LaGdNi₄Ga₂ (P6̄m2), at 12 GPa by TM => net spin moment 0.89 μB per atom
C₂₆H₂₈N₄O₂ (P2₁/c) by rVV10 => average volume per atom 8.9 A^3/atom; vs lab value: volume 9.32 Å³/atom (243 K, diffraction)
MoRu2Co (Pmm2) by HSE06 => electronic density of states near the Fermi level (within about 0.2 eV) 0.496 states/eV per atom
Ba₂TiSnO₆ (P4/mmm), shear strain of +1.8% between the [001] and [110] directions by HSE06 => ⟨d_NN⟩ 2.162 Å, smallest first-neighbour distance of tin 2.032 Å, largest Sn–ligand distance in the first coordination shell 2.076 Å
ZrGe4SiN8 (I-4) by r2SCAN => calculated E_g 2.30 eV
Li₃AgLu₄S₈ (P3̄m1) by PBEsol => formation energy from the elements -1.70 eV per atom
CaLaIr₄As₄ (P4/mmm) by HSE06 => electronic density of states near the Fermi level (within about 0.2 eV) 0.310 states/eV per atom
orthorhombic tridymite (SiO₂) (C222₁) by HSE06 => electron band mass 0.55 mₑ; vs lab value: SiO2 (amorphous): electron mass 0.5 m_e (film, tunnelling effective mass, thermally grown thin oxide, Fowler-Nordheim tunnelling)
Ag₅SbO₄S (P4/nmm), with the lattice vectors of Ag₅SbO₄Se by HSE06 => calculated min. direct gap 1.337 eV
C₂H₈MnN₂O₄Te₂ (P2₁/c), at 8 GPa by PBEsol+SOC => highest spin moment of any atom 4.372 μ_B, highest atom-resolved orbital moment m_L in absolute value 0.001 μ_B
C₈H₁₄O₄ (P1), ε_biax = +0.5% in the (010) plane by r²SCAN0 => calculated min. direct gap 8.014 eV
In₅GaAl₂N₄P₄ (Pm) by PBEsol => formation energy from the elements -0.22 eV per atom
Ba₆IrO (P3̄1m) by HSE06 => bulk modulus B 13 GPa
K₂PdZn₂Cl₈ (C2/m) by PBEsol => electron band mass 2.41 mₑ
SrCaTiO₄ (Cmcm) by rigid-ion Morse (force field) => VRH shear modulus G 63.21 GPa, Hill Young's modulus E_H 163.0 GPa, Voigt-Reuss-Hill Poisson ratio ν_VRH 0.289, longitudinal sound velocity v_l (polycrystalline) 7.022 km/s, v_t (polycrystal) 3.824 km/s, Debye temperature from elastic wave velocities 538.1 K
Rb₂UF₆ (P6̄2m) by HSE06 => average volume per atom 17.1 A^3/atom; vs lab value: Rb2UF6 (Cmcm): volume 17.70 Å³/atom (diffraction)
CsNaMgCdBi₂ (Pmm2) by rev-vdW-DF2 => electronic density of states near the Fermi level (within about 0.2 eV) 0.076 states/eV per atom
matlockite-type BaFI by PET-OMat-S (machine-learned potential) (remark: without LO-TO splitting) => highest-frequency Γ mode without LO–TO splitting 238 cm^-1
TaCo₂ (Fd3̄m), ε_biax = +1.5% in the (001) plane by PBEsol => electronic density of states near the Fermi level (within about 0.2 eV) 1.412 states/eV per atom, spin polarization ratio near the Fermi energy -19.17 %, highest spin moment of any atom 0.336 μ_B, ΔE vs. the undeformed cell 7.400 meV atom⁻¹, mean in-plane stress σ_∥ (positive = tensile) 6.302 GPa
Pd₂Ge (P4/nmm) by PBEsol => electronic density of states near the Fermi level (within about 0.2 eV) 0.186 states/eV per atom, VRH shear modulus G 39.63 GPa, Hill Young's modulus E_H 110.4 GPa, relative energy E_rel (reference: P6̄2m structure) 56.91 meV atom⁻¹, Voigt-Reuss-Hill Poisson ratio ν_VRH 0.393, longitudinal sound velocity v_l (polycrystalline) 4.647 km/s
ordered Si₂.₅Ge₁.₅C (R3m) by r2SCAN => formation energy from the elements 0.34 eV per atom
RhPdAs (P4/nmm), +1.6% uniaxial strain along [100] by HSE06 => average volume per atom 15.4 A^3/atom
Au₈Ag (I4/mmm), -0.5% axial strain in the [110] direction by PBEsol => average volume per atom 17.1 A^3/atom
Ca₄BiTe₂Br (Cccm) by PBEsol => average volume per atom 31.1 A^3/atom